Computed values

vdW-DF-cx predicts that YCo3B2 (P6/mmm) has a net magnetic moment μ of 0.00 Bohr magnetons per atom.
As measured, SrGeO3 (Pm-3m) has a bulk modulus of 203 GPa (powder, synchrotron X-ray diffraction at 22-55 GPa). r2SCAN+D4 predicts that cubic perovskite SrGeO3 has a bulk modulus of 196 GPa.
PBE0 gives alpha-LiZnPO4 an electronic contribution to the dielectric constant of 2.46.
As measured, BaY2ZnO5 (Pnma) has a = 7.07, b = 12.337, c = 5.709 Å (orthorhombic green phase (BaY2CuO5 type), (Pbnm setting, x-ray powder Rietveld refinement, on the paper's own axes). r2SCAN+D4 predicts that BaY2ZnO5 (Pnma, orthorhombic) has a lattice constant a of 12.299 Å, a b-axis length of 5.697 Å and a c-axis lattice parameter of 7.053 Å.
r2SCAN+rVV10, corrected for spin-orbit coupling predicts that K2Sn2S5 (C2/c, monoclinic) has a ΔEf of -0.93 eV per atom.
Measurements on KSbSe2 (P-1) find a volume of 30.48 Å³/atom (diffraction). r2SCAN+D3 gives KSbSe2 (P-1, triclinic) a mean atomic volume of 30.2 Å³/atom.
r2SCAN+D4 gives V2CAs (P63/mmc, hexagonal) a V spin magnetic moment ms of 0.00 Bohr magnetons.
When CaMg2Bi2 (P-3m1) is measured, the volume is 29.76 Å³/atom (diffraction). vdW-DF2 predicts that CaMg2Bi2 (P-3m1, trigonal) has a mean atomic volume of 32.4 Å³/atom.
In experiments on Cu2SnS3 (Cc), the formation enthalpy is -263.8 kJ/mol, or -0.4557 eV/atom (powder, measured enthalpy of 2CuS + SnS reaction). HSE06, corrected for spin-orbit coupling gives mohite (Cu2SnS3) a ΔEf of -0.43 eV per atom.
MS2 gives 1T-TiSe2 (remark: without LO-TO splitting) a top zone-centre optical mode of 309 1/cm.
Experimentally, K3CdB5O10 (P21/c) has a volume of 13.75 Å³/atom (296 K, diffraction). r2SCANh predicts that K3CdB5O10 (P21/c, monoclinic) has a mean atomic volume of 13.4 Å³/atom.
HSE06+D3 gives PdGa (P213) a TD of 356 K.